compound  space group  functional  remark  highest zone-center phonon frequency [cm-1]  experiment
monoclinic FeSbSe  P21/c  r2SCAN meta-GGA  without LO-TO splitting  322  -
orthorhombic ScB3O6  Ibam  r2SCAN+rVV10  without LO-TO splitting  1429  -
orthorhombic LuAsO4  Cmcm  r2SCAN meta-GGA  without LO-TO splitting  928  LuAsO4 (I41/amd): highest zone-centre phonon 905 cm⁻¹ (polarised Raman)
RuAsP  Pmn21  r2SCAN+rVV10  without LO-TO splitting  458  -
cubic Ba2ScSbO6  Fm-3m  r2SCAN+rVV10  without LO-TO splitting  758  -
orthorhombic HfNF  Pmmn  r2SCAN+rVV10  without LO-TO splitting  711  -
monoclinic CsBeP  C2/m  r2SCAN meta-GGA  without LO-TO splitting  679  -
LiCd2BrCl4  P-3m1  r2SCAN+D4  without LO-TO splitting  420  -
cubic ordered TlI0.25Br0.75  Im-3m  r2SCAN+rVV10  without LO-TO splitting  77  -
AlSb2S4Cl  C2/m  r2SCAN+rVV10  without LO-TO splitting  358  -
NaLiZnO2  P3m1  r2SCAN meta-GGA  without LO-TO splitting  550  -
K2GeF6  P-3m1  r2SCAN+rVV10  without LO-TO splitting  617  highest zone-centre phonon 630 cm⁻¹ (powder, Raman)